First-principles data

When a two-dimensional crystal of Sb2STe2 is calculated with PBE+D2 (remark: doubtful), the electron affinity is 4.85 eV.
When NaLaTi2O6 (sodium lanthanum titanate) in P4/mmm, no. 123 (+2% biaxial strain in the (110) plane) is calculated with r²SCAN+rVV10, the calculated smallest direct gap is 2.435 eV.
When MoNbTi2O8 in C2/m is calculated with LDA+U, the density of states within about 0.4 eV of the Fermi level is 0.222 states/eV per atom, the spin polarisation near the Fermi level is 21.83 % and the largest spin moment on one atom is 1.930 μB.
We ran MACE-MPA-0 (machine-learned potential) on Mg2LiPd3In2 in P-4m2, no. 115 (remark: without LO-TO splitting) and found that its highest zone-center phonon frequency is 330 cm-1.
We ran PBEsol on La2ReO5 in P4/n, no. 85 and found that its elastic constant C33 is 161.0 GPa, its elastic constant C44 is 58.40 GPa, its Poisson's ratio (Hill average) is 0.311, its longitudinal speed of sound in a polycrystal is 5.148 km/s, its transverse speed of sound in a polycrystal is 2.698 km/s and its elastic Debye temperature is 369.9 K.
We ran PET-OMAD-S+D3(BJ) (machine-learned potential) on TiGe3O8 in C2/m and found that its volume is 9.5 Å³/atom.
When SiGe in P3m1 is calculated with revTPSS, the formation energy is 0.03 eV/atom.
When SrMg2Bi2 in P-3m1, no. 164 is calculated with PET-MAD-S 1.6 (machine-learned potential), the volume is 32.4 Å³/atom.
We ran PBEsol on hexagonal gallium phosphide (+0.8% biaxial strain in the (10-10) plane) and found that its calculated smallest direct gap is 1.256 eV. When GaP (P63mc) is measured, the band gap is 2.19 eV (nanostructure, film, 10 K, photoluminescence excitation).
When ordered CuIn0.5Ga0.5O2 in P-3m1, no. 164 is calculated with PBEsol (remark: without LO-TO splitting), the highest zone-center phonon frequency is 724 cm-1.
When ordered Hg0.5Zn0.5Se in R-3m, no. 166 (on the lattice of PbZnSe2) is calculated with PET-MAD-S 1.6 (machine-learned potential) (remark: without LO-TO splitting), the highest zone-center phonon frequency is 129 cm-1.
When TiSnSi2O8 in C2 is calculated with rSCAN (remark: doubtful: the cells may differ in a second way, such as a distortion that only some of them made, so their differences needn't come from the stated change), the calculated band gap is 4.28 eV.
We ran PBEsol on Ta3SbO10 in Pm, no. 6 (+1.6% uniaxial strain along [100]) and found that its volume is 16.8 Å³/atom.
When hexagonal tungsten disilicide in P6_222, no. 180 (-1.2% biaxial strain in the (0001) plane) is calculated with PBE, the energy relative to the unstrained cell is 5.444 meV/atom and the mean in-plane stress, positive in tension is -5.156 GPa.
When Gd2CuO4 (gadolinium cuprate) in I4/mmm, no. 139 is calculated with MACE-MPA-0 (machine-learned potential), the volume is 13.0 Å³/atom. As measured, it has a volume of 12.75 Å³/atom (diffraction).
We ran PBE+D3(BJ) on ordered ZrSe0.5Te1.5 in P-3m1, no. 164 and found that its volume is 28.0 Å³/atom.
We ran PBE on MnFeCo2Ni4 in P-4m2, no. 115 (on the lattice of MnFeNi4Pt2) and found that its net magnetic moment is 1.53 μB/atom.
We ran PBEsol on MgAg2In in Fm-3m, no. 225 (-4.5% uniaxial strain along [111]) and found that its uniaxial stress, positive in tension is -8.201 GPa.
When CsBa2PCl2 in P-6m2, no. 187 is calculated with GW (G0W0@LDA), the calculated smallest direct gap is 2.339 eV.
When Si2GeO6 in C2 (+0.8% biaxial strain in the (001) plane) is calculated with rigid-ion Morse (force field), the energy relative to the unstrained cell is 0.393 meV/atom and the mean in-plane stress, positive in tension is 0.586 GPa.
When Co3Pb2 in R-3m, no. 166 is calculated with LDA, the volume is 15.6 Å³/atom.
When MgPb2TeO6 in Fm-3m is calculated with PBE (remark: without LO-TO splitting), the highest zone-center phonon frequency is 728 cm-1. Experimentally, it has a highest zone-centre phonon of 761 cm⁻¹ (powder, Raman).
When Nb2O5 (niobium(V) oxide) in Pbam, no. 55 is calculated with PBEsol, the energy relative to the I4/mmm structure is -65.33 meV/atom.
When Al3P2As in P3m1, no. 156 is calculated with PBE, the lattice constant a is 3.945 Å, the lattice constant c is 9.667 Å, the density is 2.776 g/cm³ and the mean distance to the nearest neighbour is 2.398 Å.
We ran LDA on ordered Cd0.5Hg0.5S0.5Se0.5 in P3m1, no. 156 (+2% biaxial strain in the (0001) plane) and found that its volume is 26.5 Å³/atom.
We ran MACE-MPA-0+D3(BJ) (machine-learned potential) on ordered In0.75Ga0.25P in P-43m, no. 215 and found that its volume is 24.5 Å³/atom.
When Cd2SnMgO4 in Pmm2, no. 25 (+0.8% biaxial strain in the (001) plane) is calculated with PBE, the lattice constant a is 3.606 Å, the lattice constant b is 7.529 Å, the lattice constant c is 4.847 Å, the density is 5.449 g/cm³, the mean distance to the nearest neighbour is 2.096 Å and the shortest distance from Sn to its first shell of neighbours is 2.192 Å.
When TiMoCSi in R3m (+1.2% shear strain between [11-20] and [1-100]) is calculated with PBEsol, the density of states within about 0.2 eV of the Fermi level is 0.778 states/eV per atom, the mean Fermi velocity is 3.560 10⁵ m/s, the energy relative to the unstrained cell is 0.389 meV/atom and the shear stress is 0.824 GPa.
We ran r2SCAN on Cs2CrOF4 in Cmcm and found that its largest spin moment on one atom is 2.020 μB.
When ordered Sn0.5Si0.5PbO4 in Cmm2, no. 35 is calculated with SevenNet-0+D3(BJ) (machine-learned potential), the formation energy is -1.51 eV/atom.
We ran GFN1-xTB (tight binding) on ordered In0.5Al0.25Ga0.25N in Cm, no. 8 (-1% biaxial strain in the (100) plane) and found that its volume is 14.6 Å³/atom.
We ran PBE+D3(BJ) on rock-salt silver chloride in Fm-3m, no. 225 (started as P21/m) and found that its energy relative to the rocksalt structure is 0.10 meV/atom.